## rutile-type O<sub>2</sub>Ru, +5.4% shear strain between [110] and [001]
r2SCAN meta-GGA results
electron-phonon resistivity at 300 K: 35.0 μΩ-cm
experiment: unstrained O2Ru (P42/mnm): resistivity 50 μΩ cm

## Ag<sub>5</sub>F<sub>8</sub>Sc (C2/m, No. 12)
HSE06 hybrid DFT results
calculated smallest direct gap: 2.624 eV

## ordered In<sub>0.5</sub>Ga<sub>0.5</sub>Te (P3m1, No. 156), -2.4% biaxial strain in the (0001) plane
r²SCAN+D3(BJ) results
remark: without LO-TO splitting
top zone-centre optical mode: 255 cm-1

## L12 Ir<sub>3</sub>Ti
TPSS results
formation energy: -0.73 eV atom⁻¹

## BaO<sub>4</sub>Sb<sub>2</sub> (R-3m, No. 166)
r²SCAN+D3(BJ) results
lowest optical phonon frequency at Γ (imaginary shown as negative): 54.54 cm-1

## MgS<sub>6</sub>Sr<sub>5</sub> (C2/m, No. 12)
PBEsol+D3(BJ) results
remark: doubtful: it includes the strain energy of another functional's geometry
formation energy: -2.18 eV atom⁻¹

## Ag<sub>3</sub>BiO<sub>6</sub>Tl<sub>2</sub> (C2/m, No. 12)
r2SCAN meta-GGA results
electron effective mass m*: 1.15 m₀

## half-Heusler MgPtSb (F-43m), -1% biaxial strain in the (110) plane
r2SCAN meta-GGA results
calculated density: 9.190 g/cm3
mean nearest-neighbour (NN) spacing: 2.706 Å
shortest bond length from Sb to its first coordination sphere: 2.708 Å
first-shell Sb bond distance (max.): 2.723 Å
ε<sub>⊥</sub> (normal to the (110) plane): 0.938 %

## GaAl7N4As4 (R3m), on the lattice of GaAl7N4P4
r2SCAN meta-GGA results
mean nearest-neighbour (NN) spacing: 2.049 Å
mean As-site bond distance (CN = 4): 2.299 Å

## ordered Ge<sub>0.8</sub>Sn<sub>0.2</sub>S<sub>0.2</sub>Se<sub>0.8</sub> (R3m, No. 160)
PET-MAD-S 1.6 (machine-learned potential) results
remark: doubtful: it relaxed to a cell whose proportions differ from the given one's by over 8%
mean atomic volume: 24.2 A^3/atom

## Cu<sub>2</sub>GaNi<sub>2</sub>Zr (Imm2, No. 44), +1% biaxial strain in the (001) plane
PET-OMat-S (machine-learned potential) results
ΔE vs. the undeformed cell: 1.434 meV per atom
average in-plane normal stress (+ tensile, − compressive): 1.645 GPa

## Ag<sub>2</sub>Se<sub>2</sub>Sr (P-3m1, No. 164)
MACE-MPA-0 (machine-learned potential) results
C44: 12.50 GPa
Poisson's ratio from the Hill-averaged bulk and shear moduli: 0.342
polycrystalline longitudinal sound velocity: 3.378 km s⁻¹
transverse elastic wave velocity in the polycrystal: 1.655 km s⁻¹
Debye temperature Θ<sub>D</sub> from the average sound velocity: 188.2 K

## ordered Ba<sub>0.5</sub>Sr<sub>0.5</sub>PdP (P-3m1, No. 164)
GGA-PBEsol results
C33: 105.8 GPa
C44: 31.27 GPa
orientationally averaged unscreened plasma frequency: 4.542 eV
ab-plane unscreened plasma frequency: 5.513 eV
c-axis Drude plasma frequency: 1.053 eV
⟨ρλ⟩ (orientational average): 16.16 10⁻¹⁶ Ω m²

## CuLi<sub>2</sub>P (F-43m, No. 216), on the lattice of Li2CuAs
HSE06 hybrid DFT results
calculated smallest direct gap: 1.818 eV

## WMoPtNi (Pmmm)
TM results
DOS near E<sub>F</sub> (about ±0.2 eV): 0.893 states/eV per atom
Fermi velocity averaged over the Fermi surface: 3.330 10⁵ m/s

## CaF<sub>6</sub>Ti (Fm-3m, No. 225)
M06-SX results
calculated smallest direct gap: 7.904 eV

## MoNiRu<sub>2</sub> (P-6m2, No. 187)
SevenNet-l3i5 (machine-learned potential) results
lowest optical phonon frequency at Γ (imaginary shown as negative): 55.32 cm-1

## S<sub>2</sub>Te<sub>4</sub>Ti<sub>3</sub> (P3m1, No. 156), at 4 GPa
HSE06 hybrid DFT results
calculated bandgap: 0.00 eV

## CsAuC2 (P42/mmc)
r2SCAN meta-GGA results
electron effective mass m*: 0.36 m₀

## chalcopyrite InLiTe<sub>2</sub>, +0.8% biaxial strain in the (110) plane
r²SCAN+D3(BJ) results
remark: without LO-TO splitting
top zone-centre optical mode: 329 cm-1

## C<sub>4</sub>Cr<sub>3</sub>Nb (Pm-3m, No. 221)
HSE06 hybrid DFT results
bulk modulus K: 260 GPa

## Sc2In2YN5 (R3m)
PET-OMAD-S+D3(BJ) (machine-learned potential) results
Voigt–Reuss–Hill shear modulus: 111.6 GPa
polycrystalline Young's modulus (Hill): 279.2 GPa
C11: 357.3 GPa
C12: 112.9 GPa
C13: 98.05 GPa
C33: 349.7 GPa

## ordered Ni<sub>5</sub>Sn<sub>0.5</sub>Ge<sub>0.5</sub> (C2/m, No. 12)
r²SCAN-L results
DOS spin polarization near E<sub>F</sub>: -32.37 %
largest atomic spin magnetic moment: 0.318 Bohr magnetons

## Al<sub>2</sub>AsGa<sub>2</sub>N<sub>5</sub> (R3m, No. 160)
GGA-PBEsol results
formation energy: -0.54 eV atom⁻¹

## tetragonal SnHgCu2Te4 (I-42m, #121), applied [110]–[001] shear of +0.75%
r2SCAN meta-GGA results
calculated bandgap: 0.00 eV

## Ir<sub>2</sub>La<sub>2</sub>Pd (C2/m, No. 12)
SevenNet-0 (machine-learned potential) results
mean atomic volume: 22.4 A^3/atom

## ScTi<sub>5</sub>W<sub>2</sub>Zn<sub>4</sub> (I4/mmm, No. 139)
r²SCAN+D3(BJ)-ATM results
DOS near E<sub>F</sub> (about ±0.4 eV): 0.790 states/eV per atom
DOS spin polarization near E<sub>F</sub>: -3.86 %
largest atomic spin magnetic moment: 1.018 Bohr magnetons

## InPdTi<sub>6</sub> (Pm-3, No. 200)
GGA-PBEsol results
bulk modulus K: 132 GPa

## TbTlSe2 (R-3m)
HISS results
largest atomic spin magnetic moment: 6.008 Bohr magnetons

## ordered PbSe<sub>0.2</sub>Te<sub>0.8</sub> (C2/m, No. 12), +3% biaxial strain in the (010) plane, other dimensions held
HSE06 hybrid DFT results
calculated bandgap: 1.07 eV

## ordered In<sub>0.5</sub>Ga<sub>0.5</sub>As (Cm, No. 8)
HISS results
alloy formation enthalpy from the P63mc parent compounds InAs and GaAs: 10.79 meV per atom

## rock salt AsIn (Fm-3m, No. 225), -4.5% uniaxial strain along [110], other dimensions held
PET-MAD-S 1.6 (machine-learned potential) results
remark: without LO-TO splitting
top zone-centre optical mode: 147 cm-1
experiment: unstrained AsIn (F-43m): highest zone-centre phonon 221.8 cm⁻¹ (polycrystal, 295 K, micro-Raman)